Simulation summary

ordered AlAs₀.₄P₀.₆ in R3m, No. 160, (0001) biaxial strain, ε∥ = +1.5%, ε⊥ = 0
functional: HSE06 hybrid DFT
calculated smallest valence-to-conduction band gap at the same k-point: 2.852 eV
energy relative to the unstrained structure: 6.133 meV atom⁻¹
mean in-plane normal stress in the tension-positive convention: 2.958 GPa

tetragonal rutile SnO₂
functional: mBJ
calculated smallest valence-to-conduction band gap at the same k-point: 3.062 eV
measured: band gap = 3.6 eV (bulk)

ordered Ga₀.₅Al₀.₅BN₂ in R3m, No. 160, +0.5% (0001) biaxial strain
functional: HSE06 hybrid DFT
calculated smallest valence-to-conduction band gap at the same k-point: 5.052 eV

CuAu-type CuGaS₂, keeping the CuAlS₂ lattice
functional: M11
calculated smallest valence-to-conduction band gap at the same k-point: 6.733 eV
measured: unstrained CuGaS2 (I-42d): band gap = 2.43 eV

ordered Ta₀.₅Nb₀.₅OBr₂I in Cm, No. 8, +0.8% strain applied along the [001] axis
functional: HSEsol
calculated smallest valence-to-conduction band gap at the same k-point: 1.788 eV

trigonal AgC₂N₃, [0001]–[112̄0] shear strain: +2.25%
functional: HISS
calculated smallest valence-to-conduction band gap at the same k-point: 5.224 eV

PtS in P42/mmc, +2.25% shear strain between [001] and [100]
functional: r2SCAN meta-GGA
calculated smallest valence-to-conduction band gap at the same k-point: 0.695 eV
measured: PtS (tetragonal, B17, P42/mmc): band gap = 0.64 eV (polycrystal, thermal gap, p-type)

kesterite-type Cu₂ZnGeS₄, +3% (110) biaxial strain
functional: DFT-LDA
calculated smallest valence-to-conduction band gap at the same k-point: 0.490 eV
measured: unstrained Cu2ZnGeS4 (I-4): band gap = 2.25 eV (single crystal, spectroscopic ellipsometry at room temperature)